PBEsol run on (010)-oriented PtPd₃Ni₂Si₃ surface [Amm2], 10.6 Å thick film finished: average DOS within approximately ±0.2 eV of the Fermi level = 0.317 states/eV per atom
PBE+D3 run on GeSi2N4 [P21/m], neutral N vacancy (site 2 of 4), 28-atom cell (remark: doubtful) finished: net μ_spin per cell = 0.499 μ_B, largest single-site spin moment (m_max) = 0.072 μ_B
LDA run on Bi3SbTe6 [Pm], sheet, 1 layer finished: directionally averaged hole effective mass (harmonic mean) = 0.440 m_0
PBE run on (010)-oriented PdAuSn₈ surface [C222], 5.8 Å thick film finished: work function = 4.19 eV
LDA run on HfZrTi2N4 [P-1] finished: average DOS within approximately ±0.4 eV of the Fermi level = 0.394 states/eV per atom
MACE-MPA-0 (machine-learned potential) run on TaNb2Co8Al [Cm] finished: Hill-averaged shear modulus G_H = 83.82 GPa, Young's modulus (Voigt–Reuss–Hill average) = 223.8 GPa, maximum zone-centre vibrational frequency of the computational cell = 405.9 cm⁻¹, formation energy referenced to the C2/m phases of Ta₃Co₈Al and Nb₃Co₈Al = -1.585 meV atom⁻¹, ν_H = 0.335, polycrystalline longitudinal sound velocity = 5.917 km/s
PBE run on TiVO₄ [Pmc2₁] finished: a-axis lattice constant = 3.808 Å, b lattice parameter = 8.798 Å, length of lattice vector c = 5.909 Å, mass density = 2.731 g/cc, mean distance to the closest neighbouring atom = 1.825 Å, mean nearest-neighbour (NN) distance of titanium for a coordination number of 5 = 1.906 Å
vdW-DF run on Hf₂GeSiO₈ [I4̄m2], N_{O} center (next to 1 Si), 12.5% N doping finished: net μ_spin per cell = 1 μ_B, largest single-site spin moment (m_max) = 0.813 μ_B
PBE0@PBE run on (010)-oriented HfZrO₄ surface [P2₁/m], 7.2 Å thick film finished: calculated E_g = 6.31 eV
PBEsol run on (112̄0)-oriented L11 NiCu surface, 6.2 Å thick film (remark: doubtful) finished: average DOS within approximately ±0.2 eV of the Fermi level = 1.277 states/eV per atom, largest single-site spin moment (m_max) = 0.002 μ_B, DOS spin polarization near E_F = -47.98 %
LDA run on (001)-oriented MnFe₂CoNi₂ surface [P2/m], 6.1 Å thick film finished: work function = 5.06 eV
MACE-MPA-0 (machine-learned potential) run on alpha-Ga2O3 [R-3c], (0001) surface, 4.5 Å film finished: surface energy per unit area = 1.11 J/m2
r²SCAN+D3(BJ) run on Ti₃CN₂ [P3̄m1], V_{C}⁰ center, relative to the pure elements, supercell of 24 atoms finished: formation enthalpy = 1.54 eV
PW91 run on In₃GaAs₄ [Amm2], V_{As}⁰ center (next to 1 Ga and 3 In), 32-atom simulation cell (remark: doubtful) finished: net μ_spin per cell = 0.245 μ_B, largest single-site spin moment (m_max) = 0.046 μ_B
MACE-MPA-0 (machine-learned potential) run on Si3C2Ge [I-4m2], As substituting for Ge, 1 in 5 (remark: doubtful: it relaxed to a cell whose proportions differ from the given one's by over 8%) finished: ΔE_sub = -0.21 eV
revPBE+D3 run on beta-GaSe [P63/mmc], sheet, 1 layer (remark: doubtful: it includes the strain energy of another functional's geometry) finished: formation energy per atom = -0.57 eV atom⁻¹
PBEsol run on cubic Y₂O₃ (remark: doubtful: it includes the strain energy of another functional's geometry) finished: formation energy per atom = -3.77 eV atom⁻¹ [observed: formation enthalpy = -1905 kJ/mol (cubic, thermochemical tables)]
revPBE run on TiPt2Te2Se4, sheet (remark: doubtful) finished: conduction band minimum below the vacuum level = 4.21 eV
rev-vdW-DF2 run on WMoSeTe₂S [P3m1] finished: formation energy referenced to the P3m1 phases of WMoSeTe₃ and WMoSeS₃ = 36.62 meV atom⁻¹
MACE-MPA-0 (machine-learned potential) run on AlBN2, sheet (remark: doubtful: the cell and its end members may not have kept one structure) finished: ΔE_mix vs. isostructural 2D BN and 2D AlN = 214.3 meV atom⁻¹
PBEsol run on FeCo [Pm-3m] finished: atomic volume = 10.9 Å³ per atom [observed: volume = 11.66 Å³/atom (diffraction)]
r2SCAN run on GeSi5 [Cmc21], P substituting for Ge, 16.7% P finished: a-axis lattice constant = 3.888 Å, b lattice parameter = 10.70 Å, length of lattice vector c = 12.61 Å, average distance from the dopant site to its 4 nearest neighbors = 2.327 Å, lattice volume change on a per-atom basis = -0.819 %
MACE-MPA-0 (machine-learned potential) run on (112̄0)-oriented PbSb2O6-type CaSb₂O₆ surface [P3̄1m], 8.0 Å thick film finished: surface energy per unit area = 1.28 J/m2
HSE06 run on In₅GaPAs₅ [P3m1] finished: calculated max. energy gap near E_F = 0.358 eV, calculated E_LUMO − E_HOMO = 0.358 eV
PBE run on (110)-oriented Rb₂ClBr surface [P4/mmm], 8.7 Å thick film finished: conduction band minimum below the vacuum level = 1.55 eV
LDA run on (010)-oriented CdZnO₂ surface [Cm], 5.1 Å thick film finished: calculated lowest direct bandgap = 1.127 eV
MACE-MPA-0 (machine-learned potential) run on ZrGeSi₂N₄O₂ [P1] finished: atomic volume = 13.9 Å³ per atom
PBEsol run on Pd, (101̄0)-cut slab, about 9 Å thick, with ruthenium in place of the outermost palladium finished: mean distance to the closest neighbouring atom = 2.627 Å, height difference Δz between the highest and lowest atoms = 6.847 Å, distance from a substituted site to the nearest host atom in the film = 2.627 Å
PBE run on TiPtGe2 [Pmn21], (100) surface, 5.5 Å film finished: average DOS within approximately ±0.2 eV of the Fermi level = 0.643 states/eV per atom
HSE06@PBE run on (112̄0)-oriented InAlN₂ surface [P3m1], 9.9 Å thick film finished: calculated E_g = 2.07 eV [observed: Al0.5In0.5N (alloy, wurtzite, P63mc): optical gap = 2.56 eV (film, sputtered on sapphire, degenerate n-type 10^20-10^21 cm-3, Burstein-Moss shifted)]
PBEsol run on Mg3B2O6 [Pnnm], neutral B vacancy, 44-atom cell finished: average displacement of first-nearest-neighbor atoms away from the defect site = -0.032 Å, greatest distance moved by any host atom = 0.143 Å
PBEsol run on GaAlN₂, (112̄0)-cut slab, film thickness ~8 Å finished: conduction band minimum below the vacuum level = 3.69 eV